* Zn₂STe [P3m1], (11-20)-oriented surface, 8.1 Å film: DFT (PBE) electron affinity 3.4 eV
* 3R-MoS₂ [R3m], two-dimensional crystal, 2 layers: r2SCAN+D3(BJ) (remark: doubtful) electron affinity 4.4 eV; vs experiment: MoS2 (P63/mmc): electron affinity = 4 eV
* Ga₄AlP₂As₃ [Cm]: GFN1-xTB (tight binding) vt (polycrystal) 2.755 km/s, θD^el 321.3 K
* LaYCl₆ [P-6]: PET-OMat-S+D3(BJ) (machine-learned potential) enthalpy of formation -2.7 eV per atom
* InGa3As2Sb2 [P3m1]: DFT (PBE) enthalpy of formation -0.2 eV per atom
* TaCo₂Ni [R-3m]: DFT (r2SCAN) V/N 12 Å3/atom
* Ba2ZrTiO6 [Fm-3m], neutral O vacancy, 30-atom cell: DFT (PBE) (remark: doubtful: the moment doesn't fit the electron count, so bands are partly filled on this k-mesh) calculated maximum gap around the Fermi energy 1.562 eV, calculated energy of the lowest unoccupied state relative to the highest occupied state 0.000 eV; vs experiment: undoped Ba2ZrTiO6 (alloy, Pm-3m): band gap = 3.3 eV (diffuse reflectance)
* Sn2SiGeO8 [Immm]: DFT (PBE) a 6.068 Å, unit-cell edge length b 6.433 Å, unit-cell parameter c 6.566 Å